{"formula": "In2Sb2AlP5", "sg": "Cm", "case": "using the In2Ga2AlP5 cell parameters", "xc": "PBEsol", "calculated band gap [eV]": 0.00}
{"formula": "VTa3O10", "sg": "Pm", "case": "ε_[010] = -1%, uniaxial", "xc": "PBE", "calculated band gap [eV]": 1.46}
{"formula": "Mo2W2S7Se", "sg": "P3m1", "case": "pressure: 1 GPa", "xc": "rev-vdW-DF2", "calculated band gap [eV]": 0.71}
{"formula": "Pt2Pd2GeSi3", "sg": "Pm", "case": "-1.6% biaxial strain in the (001) plane", "xc": "vdW-DF-cx", "calculated band gap [eV]": 0.00}
{"formula": "KLaZr2O6", "sg": "I-42m", "case": "+3% biaxial strain in the (100) plane", "xc": "PBE", "calculated band gap [eV]": 3.53}
{"formula": "ordered GaSe0.5S0.5", "sg": "P63mc", "case": "biaxially strained by -0.75% in the (0001) plane", "xc": "revPBE+D3", "calculated band gap [eV]": 1.18}
{"formula": "KScH2F2", "sg": "R3m", "xc": "rev-vdW-DF2", "calculated band gap [eV]": 3.37}
{"formula": "half-Heusler BiPtDy", "case": "biaxially strained by +3.6% in the (001) plane", "xc": "PBE", "calculated band gap [eV]": 0.00}
{"formula": "WVCN", "sg": "R3m", "case": "ε_[0001] = -1%, uniaxial", "xc": "LAK", "calculated band gap [eV]": 0.00}
{"formula": "HgCdMgS3", "sg": "P3m1", "xc": "GW (G₀W₀@PBE)", "calculated band gap [eV]": 1.34}
{"formula": "ordered Sn0.5Ge0.5", "sg": "I-4m2", "case": "+3.6% [110] uniaxial strain, lateral dimensions fixed", "xc": "PBE", "calculated band gap [eV]": 0.00}
{"formula": "D022 niobium trialuminide", "sg": "I4/mmm", "case": "pressure: 3 GPa", "observed": "NbAl3 (tI8 (Al3Ti type), I4/mmm) at ambient pressure: band gap 0 eV (a metal, no gap)", "xc": "r²SCAN", "calculated band gap [eV]": 0.00}
{"formula": "P2Te3", "sg": "Pnma", "case": "-1% biaxial strain in the (100) plane", "xc": "HSE06", "calculated band gap [eV]": 0.39}
{"formula": "half-Heusler ZrNiSn", "sg": "F-43m", "observed": "band gap 0.45 eV (half-Heusler, single crystal, optical reflectivity with Kramers-Kronig analysis)", "xc": "GW (G₀W₀@PBE)", "calculated band gap [eV]": 1.02}
{"formula": "ordered K0.75Na0.25Pb2", "sg": "P3m1", "xc": "SCAN", "calculated band gap [eV]": 0.00}
{"formula": "Sn2RbCsCl6", "sg": "P4/mmm", "xc": "PBEsol", "calculated band gap [eV]": 0.54}
{"formula": "ordered SnS1.5Se0.5", "sg": "Cm", "case": "biaxially strained by +2.4% in the (100) plane", "xc": "BLYP+D3(BJ)", "calculated band gap [eV]": 0.56}
{"formula": "ordered Sn0.5Ge0.5F4", "sg": "C2/m", "case": "ε_[010] = -1%, uniaxial", "xc": "LDA", "calculated band gap [eV]": 3.30}
{"formula": "ScGaN2", "sg": "P2/m", "xc": "PBEsol", "calculated band gap [eV]": 0.85}
{"formula": "Al3InP2As2", "sg": "Pmm2", "xc": "GLLB-SC", "calculated band gap [eV]": 2.11}
{"formula": "ordered CuCl0.5I0.5", "sg": "P3m1", "xc": "revPBE+SOC", "calculated band gap [eV]": 0.48}
{"formula": "Cs2O6BrCl", "sg": "Cm", "xc": "PBE0@PBE", "calculated band gap [eV]": 6.38}
{"formula": "ZrHfSi2O8", "sg": "I-4m2", "xc": "LDA", "calculated band gap [eV]": 4.75}
{"formula": "Pb3P2As4Cl4", "sg": "P3m1", "xc": "r2SCAN+rVV10", "calculated band gap [eV]": 0.00}